Q: What does DFT-r2SCAN give for Sc2Na2As2O (I4/mmm, No. 139) (+3.6% uniaxial strain parallel to [001])?
A: The lattice constant a is 4.285 Å, the lattice constant c is 15.67 Å, the density is 3.484 g/cm³, the mean distance to the nearest neighbour is 2.535 Å, the shortest distance from Sc to its first shell of neighbours is 2.142 Å and the longest distance from Sc to its first shell of neighbours is 2.142 Å.

Task: estimate the rev-vdW-DF2 result for C5N4 (R3c, No. 161) (under an applied pressure of 1 GPa).
Answer: mean electron mass 1.95 m_e

Task: estimate the r2SCAN+rVV10 result for C10H24N2NiO6 (C2, No. 5) (under an applied pressure of 1 GPa).
Answer: lattice constant a 9.432 Å, lattice constant c 12.62 Å, density 1.595 g/cm³, mean distance to the nearest neighbour 1.112 Å, shortest distance from Ni to its first shell of neighbours 2.033 Å and longest distance from Ni to its first shell of neighbours 2.069 Å
In the lab, C10H24N2NiO6 (C2) shows a = 9.85, b = 6.428, c = 13.097 Å (single crystal, 150 K, single-crystal X-ray diffraction, on the paper's own axes).

Q: What does DFT-HSE06 give for ordered CrTa0.5Nb0.5C2 (Imma, No. 74) (Imma chemical order, 62% hetero-pairs) (remark: not the ground state)?
A: The net moment is 0.63 μB/atom.

Q: What does DFT-PBEsol give for TiNiPb (F-43m) (on the lattice of TiPtPb)?
A: The bulk modulus is 59 GPa.

Q: What does DFT-PBEsol give for Pt7Ta (C2/m, No. 12)?
A: The density of states within about 0.2 eV of the Fermi level is 0.751 states/eV per atom.

Task: estimate the r2SCAN+D4 result for C2HCl5 (Pnma, No. 62) (+2.4% uniaxial strain parallel to [001]).
Answer: hole mass (harmonic mean over directions) 4.006 m_e

Q: What does DFT-PBEsol give for TiTaO4 (I-4m2) (+1.6% biaxial strain in the (001) plane)?
A: The volume is 12.3 Å³/atom.

Q: What does AM05 give for RhThAs (P-43m, No. 215)?
A: The calculated band gap is 0.00 eV.

Q: What does DFT-HSE06 give for ordered Hf0.5Ti0.5SeTe (C2/m, No. 12) (in the unit cell of HfSnSe2Te2) (remark: doubtful: the average over energy may be far from the value at the Fermi level itself, and can even change the other way)?
A: The density of states within about 0.2 eV of the Fermi level is 0.070 states/eV per atom.

Q: What does DFT-PBEsol give for Mo3W2Ta (I4/mmm, No. 139) (remark: without LO-TO splitting)?
A: The top optical phonon is 262 cm-1.

Task: estimate the DFT-r2SCAN result for ordered PbZn2S0.5Se2.5 (Cm, No. 8).
Answer: energy of formation -0.70 eV/atom

Q: What does DFT-r2SCAN give for HfTi3C2N2 (Pmmm) (-1% biaxial strain in the (001) plane)?
A: The lattice constant a is 3.068 Å, the lattice constant b is 4.299 Å, the lattice constant c is 6.247 Å, the density is 7.539 g/cm³, the mean distance to the nearest neighbour is 2.143 Å and the shortest distance from C to its first shell of neighbours is 2.149 Å.

Task: estimate the GLLB-SC result for AgCd2GaS4 (Pmn21) (-3.6% uniaxial strain along [001]).
Answer: mean electron mass 0.18 m_e

Task: estimate the AM05 result for YBO2Se (Cmc21, No. 36) (-1.2% uniaxial strain parallel to [010]).
Answer: energy relative to the unstrained cell 0.541 meV/atom and uniaxial stress, positive in tension -0.750 GPa

Task: estimate the MACE-MPA-0 (machine-learned potential) result for Mn2BaNP (Cmcm, No. 63) (remark: not the ground state).
Answer: shear modulus (Hill average) 50.30 GPa, Young's modulus (Hill average) 115.8 GPa, Poisson's ratio (Hill average) 0.152, longitudinal speed of sound in a polycrystal 4.478 km/s, transverse speed of sound in a polycrystal 2.870 km/s and elastic Debye temperature 373.3 K

Task: estimate the DFT-r2SCAN result for PbCdSe2 (P3m1).
Answer: mean electron mass 0.25 m_e

Q: What does DFT-HSE06 give for GaNiCoTa (F-43m, No. 216)?
A: The calculated band gap is 0.00 eV.

Q: What does vdW-DF3-opt1 give for ordered Ba0.5Sr1.5LaO3 (C2, No. 5)?
A: The density of states within about 0.4 eV of the Fermi level is 0.254 states/eV per atom.

Task: estimate the MACE-MPA-0 (machine-learned potential) result for HfY2N2S2 (I4/mmm, No. 139).
Answer: shear modulus (Hill average) 70.22 GPa, Young's modulus (Hill average) 178.5 GPa, elastic constant C11 262.5 GPa, elastic constant C12 79.77 GPa, elastic constant C13 53.52 GPa and elastic constant C33 272.2 GPa

Q: What does AM05 give for CuLi8 (I4/mmm, No. 139)?
A: The energy of formation is 0.05 eV/atom.

Q: What does WC give for PtCd2O4 (Cmmm, No. 65)?
A: The calculated smallest direct gap is 0.362 eV.

Task: estimate the HSE06+BSE result for barium dicarbide (C2/m, No. 12).
Answer: binding energy of the lowest direct exciton 0.699 eV and refractive index at 589 nm with excitons 1.974

Q: What does PET-OMat-S (machine-learned potential) give for Cu8Ga (I4/mmm) (-1% uniaxial strain along [001])?
A: The volume is 12.1 Å³/atom.

Q: What does PBEsol+D3(BJ) give for GaLiCl3Br (P1, No. 1) (remark: doubtful: it includes the strain energy of another functional's geometry)?
A: The energy of formation is -1.43 eV/atom.

Task: estimate the MACE-MPA-0 (machine-learned potential) result for PbCaK2I6 (Fm-3m, No. 225).
Answer: volume 50.0 Å³/atom

Task: estimate the SevenNet-0 (machine-learned potential) result for BiYBa4O8 (Cmmm, No. 65).
Answer: lowest optical phonon at the zone centre (negative if imaginary) -81.46 cm⁻¹

Q: What does DFT-HSE06 give for MoV2Si2 (P4/mbm, No. 127) (in the unit cell of Ta2MoSi2)?
A: The bulk modulus is 123 GPa.

Task: estimate the DFT-r2SCAN result for CuAgIr4 (Amm2, No. 38) (+2.4% uniaxial strain parallel to [010]).
Answer: longest distance from Ag to its first shell of neighbours 2.811 Å and mean transverse strain -0.641 %

Q: What does r2SCAN+rVV10 give for B3N2As (R32, No. 155)?
A: The volume is 13.3 Å³/atom.

Q: What does DFT (LDA) give for MgSn5O6 (P4mm) (at 1.5 GPa)?
A: The mean electron mass is 0.33 m_e.

Task: estimate the SevenNet-0 (machine-learned potential) result for NiMo4Cr (P3m1, No. 156).
Answer: volume 14.3 Å³/atom